First-principles data

Cu<sub>2</sub>FeCrS<sub>4</sub> (P1) / DFT (r2SCAN) / calculated minimum vertical gap between the valence and conduction bands: 0.61 eV
HfC (P-3m1) / DFT (r2SCAN) / net magnetic moment μ: 0.00 μB/atom
K6Na5Al3H18 (Cmmm) / DFT (r2SCAN) / E<sub>f</sub>: -0.25 eV per atom
Ba<sub>3</sub>MoB<sub>2</sub>O<sub>9</sub> (P1) / DFT (r2SCAN) / net magnetic moment μ: 0.00 μB/atom
KZnP (P6<sub>3</sub>/mmc) / LAK / E<sub>f</sub>: -0.64 eV per atom
tetrahedral LiFeO<sub>2</sub> / DFT (r2SCAN) / E<sub>f</sub>: -1.93 eV per atom; vs expt.: LiFeO2 (alloy, Fm-3m): formation enthalpy = -750.7 kJ/mol (solution calorimetry)
MnMo<sub>2</sub>O<sub>4</sub> (Ima2) / DFT (r2SCAN) / volumetric mass density: 6.67 g/cc / E<sub>compound</sub> − E<sub>competing</sub> phases: 84 meV atom⁻¹ / E<sub>coh</sub>: 5.56 eV per atom
BaTaCN (P4/nmm) / hybrid DFT (HSE06) / calculated band gap E<sub>g</sub>: 0.00 eV
SrBe<sub>2</sub>N<sub>2</sub> (P-3m1) / r2SCAN+rVV10 / E<sub>f</sub>: -1.00 eV per atom
Cs<sub>2</sub>TiO<sub>3</sub> (Cmcm) / DFT (r2SCAN) / high-frequency dielectric constant ε<sub>∞</sub> (r2SCAN): 3.53
Ti<sub>5</sub>InC<sub>4</sub> (R3m) / DFT (r2SCAN) / bulk modulus K: 185 GPa
MgCl2 (Pnma) / DFT (PBE) / net magnetic moment μ: 0.00 μB/atom
BaMnCoP<sub>2</sub> (Cmme) / DFT (r2SCAN) (remark: the magnetic order is undecided) / net magnetic moment μ: 0.40 μB/atom
Pr<sub>2</sub>Mo<sub>4</sub>O<sub>15</sub> (P-1) / r2SCAN+rVV10 (remark: 4f levels left out) / calculated band gap E<sub>g</sub>: 3.21 eV
Sc<sub>2</sub>Fe<sub>17</sub> (R-3m) / DFT (r2SCAN) / E<sub>f</sub>: 0.00 eV per atom
Mg<sub>4</sub>ZnO<sub>5</sub> (R-3m) / r2SCANh / net magnetic moment μ: 0.00 μB/atom
K<sub>2</sub>WTcO<sub>6</sub> (P4/mmm) / hybrid DFT (HSE06) / net magnetic moment μ: 0.00 μB/atom
NaTaCl6 (P42/m) / r2SCAN+rVV10 / volume per atom: 25.8 Å3/atom; vs expt.: NaTaCl6 (P21/c): volume = 26.33 Å³/atom (diffraction)
Mo<sub>2</sub>Si<sub>4</sub>O<sub>7</sub>(PO<sub>4</sub>)<sub>4</sub> (P-1) / r2SCAN+U / E<sub>f</sub>: -2.59 eV per atom
Ra<sub>2</sub>LaBiO<sub>6</sub> (Fm-3m) / DFT (r2SCAN) / volumetric mass density: 8.42 g/cc / E<sub>compound</sub> − E<sub>competing</sub> phases: -95 meV atom⁻¹ / E<sub>coh</sub>: 5.16 eV per atom
ThTc<sub>2</sub>Ru<sub>2</sub>B<sub>4</sub> (P4<sub>2</sub>) / DFT (r2SCAN) / net magnetic moment μ: 0.00 μB/atom
Li<sub>2</sub>Fe<sub>2</sub>MoO<sub>5</sub> (Cm) / r2SCAN+U / volumetric mass density: 5.12 g/cc / E<sub>compound</sub> − E<sub>competing</sub> phases: 58 meV atom⁻¹ / DOS at E<sub>F</sub>: 0.23 per eV per atom
Rb<sub>2</sub>Ti(BO<sub>3</sub>)<sub>2</sub> (R-3m), spin polarisation off / r2SCAN+rVV10 / volumetric mass density: 4.03 g/cc / E<sub>coh</sub>: 6.03 eV per atom
LiTa<sub>3</sub>B<sub>6</sub> (P-1) / DFT (PBE) / net magnetic moment μ: 0.00 μB/atom
Cs<sub>5</sub>CuSe<sub>3</sub> (Pmm2) / DFT (PBE) / volumetric mass density: 3.46 g/cc / E<sub>compound</sub> − E<sub>competing</sub> phases: 51 meV atom⁻¹ / E<sub>coh</sub>: 2.59 eV per atom
CoVO<sub>2</sub>(OH)<sub>2</sub> (P2<sub>1</sub>) / r2SCAN+rVV10 / largest site-resolved magnetic moment: 2.54 μB / magnetic polarization J: 0.00 T / ferromagnetic stabilization energy relative to the lowest competing magnetic order: -26.1 meV per magnetic atom
ilmenite-type MnSnO3 (R-3) / derived from a Pourbaix diagram (r2SCAN+U, with tabulated energies of ions and oxides) / maximum Pourbaix decomposition energy per Mn atom at pH 0 from 1.23 to 1.8 V: 2.82 eV
Na<sub>2</sub>Pt<sub>3</sub>S<sub>4</sub> (R-3m) / hybrid DFT (HSE06) / calculated band gap E<sub>g</sub>: 2.32 eV
RbPdAuCl4 (P4/mmm) / DFT (r2SCAN) / E<sub>f</sub>: -0.87 eV per atom
Mg<sub>6</sub>Pb<sub>2</sub>Si (Immm) / DFT (r2SCAN) / net magnetic moment μ: 0.00 μB/atom
ZrVCrIn (F-43m) / r2SCAN+rVV10 / volumetric mass density: 7.11 g/cc / E<sub>compound</sub> − E<sub>competing</sub> phases: -9 meV atom⁻¹ / E<sub>coh</sub>: 4.56 eV per atom
Li<sub>2</sub>ScAlO<sub>4</sub> (I-4m2) / DFT (r2SCAN) / calculated band gap E<sub>g</sub>: 4.89 eV